Computed values

PBEsol predicts that a neutral Te vacancy defect (VTe) (next to 3 Nb) in NbSe2Te2W (No. 156) (24-atom supercell) (remark: doubtful) has a density of states within about 0.4 eV of the Fermi level of 0.267 states/eV per atom.
PBE predicts that Ge3SiSn2(100) (No. 44) (6.3 Å thick hydrogen-passivated film) has an ionization energy of 4.5 eV.
PBE predicts that alpha-Bi2Se3 has a theoretical band gap of 0.2 eV. Measurements on it find a band gap of 0.27 eV (tetradymite, 298 K).
PBEsol gives Zn at the Al position (ZnAl) in ordered In0.5Al0.25Ga0.25As0.75Sb0.25 (No. 6) (1 out of 4) a substitution energy of 0.5 eV.
PBE+D3(BJ) predicts that a (100) slab of indium gallium arsenide InGa2As3 (No. 44) (6.1 Å slab) has an ionization energy of 4.9 eV.
PET-OMat-S (machine-learned potential) predicts that a neutral Fe vacancy defect (VFe) in iron nitride FeN (No. 119) (in-plane strain: +2.4% biaxial, plane: (001), cell size: 32 atoms, μ_Fe at the Fe-rich limit) has a formation energy of 1.8 eV.
PBE gives Nb at the Ti position (NbTi) in barium titanium ruthenium oxide Ba2TiRuO6 (No. 123) (1 out of 4) (remark: doubtful) a net spin moment of the cell of 4.188 μB.
PBEsol predicts that PtS4Se4Sn3 (No. 12) has a density of 5.693 g/cm³, a mean distance to the nearest neighbour of 2.509 Å, a lattice constant a of 12.62 Å, a lattice constant b of 7.642 Å, a lattice constant c of 7.302 Å and a β of the conventional cell of 124.4 °.
HSE06@PBE gives GeN4Si2 (No. 6) a theoretical widest gap near the Fermi level of 5.205 eV and a theoretical gap between filled and empty levels of 5.205 eV.
PBE gives D019 Co3Nb(0001) (8.3 Å slab) a work function of 5.0 eV.
HSE06@PBE predicts that a free-standing 2D crystal of skippenite (Bi2Se2Te) (No. 166) (3-layer) has an electron affinity of 4.6 eV.
revPBE predicts that 2H AlCu3 martensite(100) (4.2 Å slab) has a density of states within about 0.2 eV of the Fermi level of 0.414 states/eV per atom.
vdW-DF-C09 predicts that CNNbTi(11-20) (No. 160) (7.7 Å slab) (remark: doubtful: it includes the strain energy of another functional's geometry) has a surface energy of 3.5 J/m2.
PBEsol predicts that a (10-10) slab of hafnium zirconium carbide Hf2ZrC3 (No. 164) (11.3 Å slab) has a surface energy of 4.2 J/m2.
PBEsol gives a (100) slab of Co4Pd3 intermetallic (No. 12) (5.2 Å slab) a surface energy of 2.3 J/m2.
PBEsol gives Au at the Co position (AuCo) in lanthanum iron cobalt silicide La2FeCoSi2 (No. 115) (1 out of 4) a lattice constant a of 3.994 Å, a lattice constant c of 7.285 Å, a mean distance from the doped site to its 4 nearest neighbours of 2.493 Å and a change in volume per atom of 1.592 %.
PBEsol gives the (110) surface of NbN (I41md) (6.2 Å film) an electron affinity of 2.9 eV.
EAM (force field) gives B2 CoFe (Pm-3m) a volume of 11 Å³/atom. Experiment gives it a volume of 11.66 Å³/atom (diffraction).
PBE gives PdSn4 intermetallic (No. 68) a volume of 25 Å³/atom. In experiments on PdSn4 (Ccce), the volume is 23.55 Å³/atom (diffraction).
PBE predicts that Hf substituting for Y in MgY2Se4 (Fd-3m) (25% Hf) (remark: doubtful) has a net spin moment of the cell of 0.375 μB and a largest spin moment on one atom of 0.150 μB.
SevenNet-0 (machine-learned potential) gives F2N2Sc2Zn (No. 216) a shear modulus (Hill average) of 26.13 GPa, a Young's modulus (Hill average) of 72.49 GPa, an elastic constant C11 of 135.3 GPa, an elastic constant C12 of 93.17 GPa, an elastic constant C44 of 30.18 GPa and a highest zone-centre vibration of the computed cell of 692.3 cm⁻¹.
PBEsol predicts that the tantalum vanadium niobium oxide TaVNb2O10 (No. 8) has a formation energy of -2.6 eV/atom.
r2SCAN predicts that a neutral O interstitial (O_{i}) in zirconium molybdenum nitride ZrMoN2 (No. 187) (32-atom supercell) has a largest shift of a host atom of 2.273 Å.
PBE+D3(BJ) predicts that a sheet of alpha-TiNBr (Pmmn) (2 layers) has a cleavage energy of 0.3 J/m2.
PET-OMat-S (machine-learned potential) predicts that a free-standing 2D crystal of hafnium vanadium selenide Hf3VSe8 (No. 12) (1-layer slab) (remark: doubtful: it includes the strain energy of another functional's geometry) has a formation energy of -1.1 eV/atom.
PBEsol predicts that the chromium titanium zirconium nitride CrTiZrN3 (No. 44) has a density of states within about 0.4 eV of the Fermi level of 0.386 states/eV per atom, a spin polarisation near the Fermi level of -6.74 % and a largest spin moment on one atom of 2.079 μB.
GLLB-SC gives a free-standing 2D crystal of ordered MoS1.5Se0.5 (No. 8) (1-layer slab) a hole mass (harmonic mean over directions) of 0.584 m_e.
r2SCAN gives the indium gallium phosphide In2GaP3 (No. 44) a theoretical smallest direct gap of 1.278 eV.
PW91 predicts that Sn substituting for Ga (site 3 of 4) in Ga4PbSi (R3m) (25% Sn) has a density of states within about 0.4 eV of the Fermi level of 0.464 states/eV per atom.
PBEsol predicts that MnP-type PdSi(010) (No. 62) (5.2 Å slab) has a work function of 4.7 eV.
r2SCAN gives B3InSc9Sn2 (No. 164) a volume of 20 Å³/atom.
HSEsol predicts that a thin (001)-oriented layer of barium silver oxide BaAgO2 (approximately 9 Å thick, indexed in the ordered unit cell, with Mg on the outermost Ba sites) has a theoretical band gap of 1.9 eV.